{"compound": "PuKCO5", "space_group": "P63/mmc", "method": "DFT-r2SCAN", "remark": "doubtful; without LO-TO splitting", "highest phonon wavenumber at q = 0 (without LO–TO splitting) [1/cm]": 1481}
{"compound": "SrPtPb", "space_group": "P213", "system": "+3% biaxial strain in the (001) plane, other dimensions held", "method": "rSCAN", "DOS near E_F (about ±0.4 eV) [states/eV per atom]": 0.489}
{"compound": "Pd5VTe", "space_group": "P4/mmm", "method": "CHGNet 0.3.0 (machine-learned potential)", "atomic volume [Å3/atom]": 17.2}
{"compound": "AlCo3Mn2", "space_group": "Cmmm", "system": "+1% uniaxial deformation along [001]", "method": "optPBE-vdW", "calculated bandgap energy [eV]": 0.00}
{"compound": "lapieite (NiCuSbS3)", "system": "-0.5% (001) biaxial strain", "method": "DFT-r2SCAN", "lattice constant a [Å]": 4.875, "b-axis length [Å]": 7.399, "c-axis length [Å]": 12.38, "density [g/cm3]": 5.061, "mean distance to the closest neighbouring atom [Å]": 2.274, "smallest first-neighbour distance of copper [Å]": 2.259, "observed": "NiCuSbS3 (P212121): a = 4.9, b = 7.422, c = 12.508 Å (X-ray diffraction, on the paper's own axes); unstrained NiCuSbS3 (lapieite, P212121): density = 4.966 g/cm³ (calculated from X-ray cell)"}
{"compound": "TiAu6Sn", "space_group": "C2/m", "method": "DFT-r2SCAN", "avg. NN distance at the Sn site (12 neighbors) [Å]": 3.000}
{"compound": "ordered Ti1.5Hf1.5C2", "space_group": "P3m1", "system": "in the unit cell of Ti3V3C4", "method": "DFT-r2SCAN", "mean distance to the closest neighbouring atom [Å]": 2.070, "average first-shell bond length around the Hf site [Å]": 2.189}
{"compound": "9R-BaSiO3", "method": "DFT-r2SCAN", "atomic volume [Å3/atom]": 11.8}
{"compound": "ordered Hf0.25Zr0.75S2", "space_group": "P-4m2", "method": "DFT-r2SCAN", "directional harmonic mean hole mass ⟨1/m_h*⟩⁻¹ [m0]": 0.430}
{"compound": "Pd3Ga", "space_group": "Pm-3m", "method": "DFT-HSE06", "calculated bandgap energy [eV]": 0.00}
{"compound": "Y2PdMn3Ga4", "space_group": "P-4m2", "method": "DFT-r2SCAN", "net spin moment [μB per atom]": 1.14}
{"compound": "Zr3PdNiCuAl3", "space_group": "P-6", "system": "+0.75% biaxial strain in the (11-20) plane", "method": "DFT-r2SCAN", "lattice strain perpendicular to the (11-20) planes [%]": -0.713}
{"compound": "In6S2OSe6", "space_group": "Imm2", "method": "SevenNet-0 (machine-learned potential)", "heat of formation [eV atom⁻¹]": -0.58}
{"compound": "OsLa5Se4", "space_group": "I4/m", "method": "DFT-PBEsol", "DOS near E_F (about ±0.2 eV) [states/eV per atom]": 0.937}
{"compound": "ordered Hf0.5Ti1.5N", "space_group": "Imma", "method": "DFT-PBEsol", "DOS near E_F (about ±0.4 eV) [states/eV per atom]": 0.495}
{"compound": "Mo3Zr3Ge2Si", "space_group": "P-62m", "method": "DFT-HSE06", "atomic volume [Å3/atom]": 17.0}